Simulation summary

KBe2BO3F2 [R32] (started as R32) was studied in DFT (PBEsol), where its energy relative to the R-3c structure equals 0.00 meV/atom.

Within LAK, AlC3V4 MAX phase [P63/mmc, no. 194] (+4.5% biaxial strain in the (0001) plane, other dimensions held) is found to have a density of states within about 0.4 eV of the Fermi level of 0.535 states/eV per atom.

Within PET-OMAD-S (machine-learned potential), ordered InP0.6As0.4 [Cm, no. 8] is found to have a formation energy of -0.2 eV per atom.

AgLi5O2S [P4/mmm, no. 123] was studied in DFT (PBE), where its calculated smallest direct gap equals 2.639 eV.

Within DFT (PBEsol), AuGaO2 [P63/mmc] (remark: doubtful) is found to have a density of states within about 0.2 eV of the Fermi level of 0.057 states/eV per atom.

Within PET-OMat-S (machine-learned potential), CGe3 [P63mc, no. 186] is found to have a shear modulus (Hill average) of 42.13 GPa, a Young's modulus (Hill average) of 107.9 GPa, an elastic constant C11 of 127.0 GPa, an elastic constant C12 of 51.19 GPa, an elastic constant C13 of 53.50 GPa and an elastic constant C33 of 175.3 GPa.

As measured, unstrained ZrO2 (monoclinic, P21/c) has a smallest direct gap of 5.3 eV (electron energy loss spectroscopy). Within HSE06 hybrid DFT, rutile-type ZrO2 [P42/mnm] (+3.6% biaxial strain in the (001) plane) is found to have a calculated smallest direct gap of 5.158 eV.

Co4Mn4PbSi3 [Pm, no. 6] was studied in DFT (PBE), where its lattice constant a equals 5.865 Å, its lattice constant b equals 3.756 Å, its lattice constant c equals 7.181 Å and its β of the conventional cell equals 93.20 °.

Within DFT (PBEsol), LiAlTe2 (lithium aluminum ditelluride) [R3m, no. 160] is found to have a lowest optical phonon at the zone centre (negative if imaginary) of 36.63 cm⁻¹.

Mg3SSeTe [Imm2] was studied in DFT (PBEsol), where its elastic Debye temperature equals 234.4 K.

Within DFT (PBEsol), ordered CoGe0.25Si0.75 [P21, no. 4] (+2.25% shear strain between [100] and [010]) is found to have an energy relative to the unstrained cell of 2.079 meV/atom and a shear stress of 2.723 GPa.

Within DFT (PBE), WS3 (tungsten trisulphide) [Imma, no. 74] (+2% biaxial strain in the (010) plane) is found to have a density of states within about 0.2 eV of the Fermi level of 0.580 states/eV per atom.

Within DFT (PBEsol), Bi2O6RuTi [R3, no. 146] is found to have a hole mass (harmonic mean over directions) of 1.535 m_e.

Within CHGNet 0.3.0 (machine-learned potential), cubic barium tin oxide [Pm-3m, no. 221] (-0.5% uniaxial strain along [111]) is found to have an energy relative to the unstrained cell of 0.147 meV/atom and a uniaxial stress, positive in tension of -0.639 GPa.

In the lab, ZnS (zinc blende, F-43m) shows a formation enthalpy of -203 kJ/mol (298 K). Within DFT (PBEsol), wurtzite zinc(II) sulfide [P63mc, no. 186] (started as wurtzite) is found to have a formation energy of -0.9 eV per atom.

As measured, unstrained SiC (F-43m) has an electronic permittivity of 6.52. SiC [P3m1] (+1.5% biaxial strain in the (0001) plane) was studied in DFT (PBE), where its lowest optical phonon at the zone centre (negative if imaginary) equals 164.7 cm⁻¹ and its mean electronic relative permittivity equals 7.159.

ordered Sn0.0625Ge0.1875Si0.75 [Cm, no. 8] (+2.4% biaxial strain in the (100) plane) was studied in DFT (PBEsol), where its volume equals 22 Å³ per atom.

Within DFT (PBE), NiAs-type manganese(II) selenide (+3% biaxial strain in the (0001) plane, other dimensions held) is found to have a mean distance to the nearest neighbour of 2.726 Å, a shortest distance from Se to its first shell of neighbours of 2.726 Å and a longest distance from Se to its first shell of neighbours of 2.726 Å.

Within DFT (PBEsol), Pd5Pt3 [Cmm2, no. 35] (+1% biaxial strain in the (001) plane) is found to have a lattice constant a of 5.549 Å, a lattice constant b of 7.848 Å, a lattice constant c of 5.443 Å, a density of 15.65 g/cm³, a mean distance to the nearest neighbour of 2.714 Å and a shortest distance from Pd to its first shell of neighbours of 2.710 Å.

Within DFT-LDA, a two-dimensional structure of Sb2SeTe2 (+0.75% biaxial strain in its plane) is found to have an electron effective mass of 0.10 electron masses.

SSbScTe2 [Pm, no. 6] was studied in MACE-MPA-0 (machine-learned potential), where its lowest optical phonon at the zone centre (negative if imaginary) equals 46.16 cm⁻¹.

Within r2SCAN meta-GGA, LiInTe2 [I4/mcm] (remark: without LO-TO splitting) is found to have a highest zone-center phonon of 195 cm⁻¹.

A two-dimensional structure of BiSe2TaTe2 was studied in DFT-LDA (remark: doubtful), where its work function equals 5.4 eV.

Co3GaMn3Pb [P4mm, no. 99] was studied in SevenNet-l3i5 (machine-learned potential), where its shear modulus (Hill average) equals 66.60 GPa, its Young's modulus (Hill average) equals 158.0 GPa, its elastic constant C11 equals 142.5 GPa, its elastic constant C12 equals 10.61 GPa, its elastic constant C13 equals 82.26 GPa and its elastic constant C33 equals 189.2 GPa.

Within WC, AlKO6Ru2 [Imm2, no. 44] (remark: doubtful: the average over energy may be far from the value at the Fermi level itself, and can even change the other way) is found to have a density of states within about 0.2 eV of the Fermi level of 0.608 states/eV per atom.

Within DFT (PBEsol), ordered In0.5Ga0.25Al0.25N [P3m1, no. 156] (-1.2% uniaxial strain along [0001]) is found to have a calculated smallest direct gap of 0.491 eV.

Experiment gives unstrained BN (F-43m) a volume of 5.91 Å³/atom (diffraction). w-BN [P63mc] (+1% uniaxial strain along [1-100]) was studied in DFT (PBE), where its volume equals 6 Å³ per atom.

Within DFT (PBEsol), FeMnNi6 [P4/mmm, no. 123] (+1.5% biaxial strain in the (100) plane) is found to have a magnetic moment of 1.2 μB per atom.

Within rev-vdW-DF2, BN2Sc [P-62m, no. 189] (on the lattice of AlBN2) is found to have a mean distance to the nearest neighbour of 1.529 Å and a mean distance from the Sc site to its 3 nearest neighbours of 1.888 Å.

α-AgSbS2 [C2/c] (+1.5% uniaxial strain along [001]) was studied in DFT (PBE), where its electron effective mass equals 0.63 electron masses.

Within DFT-LDA, Cd7Sn [P4/mmm, no. 123] (+1.5% shear strain between [001] and [100]) is found to have a density of states within about 0.2 eV of the Fermi level of 0.333 states/eV per atom and a shear stress of -0.123 GPa.

GeHgO3 [R32, no. 155] (-3% biaxial strain in the (0001) plane) was studied in DFT (PBEsol), where its lattice constant a equals 5.339 Å, its lattice constant c equals 13.84 Å, its density equals 9.372 g/cm³, its mean distance to the nearest neighbour equals 1.972 Å, its shortest distance from Hg to its first shell of neighbours equals 2.166 Å and its longest distance from Hg to its first shell of neighbours equals 2.166 Å.